{"compound": "Pb2SSe", "space_group": "R-3m", "system": "neutral S-site vacancy (VS), 28-atom simulation cell", "method": "GGA-PBE", "theoretical widest gap near the Fermi level [eV]": 0.421, "theoretical gap between filled and empty levels [eV]": 0.421, "expt.": "undoped PbS0.5Se0.5 (alloy, Fm-3m): band gap = 0.33 eV (300 K)"}
{"compound": "lithium tantalum niobium oxide (Li2TaNbO6)", "space_group": "R3", "method": "LDA", "theoretical widest gap near the Fermi level [eV]": 3.528, "theoretical gap between filled and empty levels [eV]": 3.528}
{"compound": "indium aluminum nitride (InAlN2)", "space_group": "Pna2_1", "system": "O at the N position (ON) (site 2 of 2), 6.25% O doping", "method": "RPBE", "theoretical widest gap near the Fermi level [eV]": 1.517, "theoretical gap between filled and empty levels [eV]": 0.000, "expt.": "Al0.5In0.5N (alloy, wurtzite, P63mc): optical gap = 2.56 eV (film, sputtered on sapphire, degenerate n-type 10^20-10^21 cm-3, Burstein-Moss shifted)"}
{"compound": "Zr2GeSiO8", "space_group": "Cmm2", "system": "neutral Zr-site vacancy (VZr) (site 2 of 2), 24-atom simulation cell", "method": "mBJ", "remark": "doubtful", "theoretical widest gap near the Fermi level [eV]": 0.951}
{"compound": "AlGa3AsP3", "space_group": "R3m", "system": "neutral Ga-site vacancy (VGa), 32-atom simulation cell", "method": "GGA-PBEsol", "remark": "doubtful: the moment doesn't fit the electron count, so bands are partly filled on this k-mesh", "theoretical widest gap near the Fermi level [eV]": 0.950, "theoretical gap between filled and empty levels [eV]": 0.000}
{"compound": "Y2ScAlO6", "space_group": "R-3", "method": "GGA-PBEsol", "theoretical widest gap near the Fermi level [eV]": 4.369, "theoretical gap between filled and empty levels [eV]": 4.369}
{"compound": "calcium telluride (CaTe2)", "space_group": "Pa-3", "system": "P at the Te position (PTe), on 1 of 16 sublattice sites", "method": "GGA-PBEsol", "theoretical widest gap near the Fermi level [eV]": 1.286, "theoretical gap between filled and empty levels [eV]": 0.000}
{"compound": "TaSbO5", "space_group": "Pm", "method": "HSE06", "theoretical widest gap near the Fermi level [eV]": 3.024, "theoretical gap between filled and empty levels [eV]": 3.024}
{"compound": "2H-silver aluminate", "system": "biaxially strained by +1% in the (0001) plane", "method": "PW91", "theoretical widest gap near the Fermi level [eV]": 1.630, "theoretical gap between filled and empty levels [eV]": 1.630, "expt.": "unstrained AgAlO2 (β, cristobalite type): band gap = 2.95 eV"}
{"compound": "Ge3Si11", "space_group": "Cm", "method": "GFN1-xTB (tight binding)", "theoretical widest gap near the Fermi level [eV]": 0.371, "theoretical gap between filled and empty levels [eV]": 0.371}
{"compound": "InAl3O6", "space_group": "R3", "system": "Ge substituting for Al (site 2 of 3), 1 in 12", "method": "GGA-PBE", "theoretical widest gap near the Fermi level [eV]": 2.695, "theoretical gap between filled and empty levels [eV]": 0.000}
{"compound": "Ba2MnO3", "space_group": "C2/c", "system": "Ga substituting for Mn, 1 in 4", "method": "HSE06", "remark": "not the ground state; doubtful", "theoretical widest gap near the Fermi level [eV]": 0.772}
{"compound": "gallium aluminum nitride (GaAl3N4)", "space_group": "Pm", "system": "Cd at the Al position (CdAl) (site 1 of 3), on 1 of 12 sublattice sites", "method": "r²SCAN", "theoretical widest gap near the Fermi level [eV]": 3.184, "theoretical gap between filled and empty levels [eV]": 0.210, "expt.": "Al0.75Ga0.25N (alloy, wurtzite, P63mc): band gap = 5.25 eV (film, 300 K, deep-UV photoluminescence)"}
{"compound": "beta-germanium nitride", "method": "AM05", "theoretical widest gap near the Fermi level [eV]": 1.775, "theoretical gap between filled and empty levels [eV]": 1.775}
{"compound": "GeSi2", "space_group": "P3m1", "method": "revTPSS", "theoretical widest gap near the Fermi level [eV]": 0.461, "theoretical gap between filled and empty levels [eV]": 0.461}
{"compound": "Ga4TeSe2S", "space_group": "P3m1", "system": "neutral Ga self-interstitial (Ga(i)), 32-atom simulation cell", "method": "r2SCAN+D3(BJ)", "theoretical widest gap near the Fermi level [eV]": 0.712, "theoretical gap between filled and empty levels [eV]": 0.000}
{"compound": "MgCd5S3Te3", "space_group": "Pm", "system": "Al substituting for Cd (site 4 of 5), 10% Al", "method": "LAK", "theoretical widest gap near the Fermi level [eV]": 1.305, "theoretical gap between filled and empty levels [eV]": 0.000}
{"compound": "rhombohedral boron carbide", "space_group": "R-3m", "method": "r²SCAN", "theoretical widest gap near the Fermi level [eV]": 1.752, "theoretical gap between filled and empty levels [eV]": 1.752, "expt.": "band gap = 2.09 eV (optical measurements)"}
{"compound": "scandium indium aluminum oxide (Sc2InAlO6)", "space_group": "R3", "method": "LDA", "theoretical widest gap near the Fermi level [eV]": 3.723, "theoretical gap between filled and empty levels [eV]": 3.723}
{"compound": "minium (red lead)", "method": "HSE06@PBE", "theoretical widest gap near the Fermi level [eV]": 2.021, "theoretical gap between filled and empty levels [eV]": 2.021, "expt.": "band gap = 2.25 eV (red lead)"}
{"compound": "KMgAs", "space_group": "P4/nmm", "system": "Bi substituting for Mg, 1 in 8", "method": "GGA-PBE", "remark": "doubtful: the moment doesn't fit the electron count, so bands are partly filled on this k-mesh", "theoretical widest gap near the Fermi level [eV]": 0.367, "theoretical gap between filled and empty levels [eV]": 0.000}
{"compound": "rock salt zinc oxide", "space_group": "Fm-3m", "system": "N at the O position (NO), on 1 of 16 sublattice sites", "method": "GGA-PBE", "remark": "doubtful: the moment doesn't fit the electron count, so bands are partly filled on this k-mesh", "theoretical widest gap near the Fermi level [eV]": 0.533, "theoretical gap between filled and empty levels [eV]": 0.000, "expt.": "undoped ZnO (wurtzite, P63mc): band gap = 3.2 eV"}
{"compound": "Mg2ZnO3", "space_group": "C2/c", "system": "In substituting for Zn, 1 in 6", "method": "GGA-PBE", "theoretical widest gap near the Fermi level [eV]": 2.052, "theoretical gap between filled and empty levels [eV]": 0.000}
{"compound": "HfZrO4", "space_group": "Pc", "system": "neutral O vacancy (site 1 of 4), 24-atom cell", "method": "AM05", "theoretical widest gap near the Fermi level [eV]": 2.918, "theoretical gap between filled and empty levels [eV]": 0.657}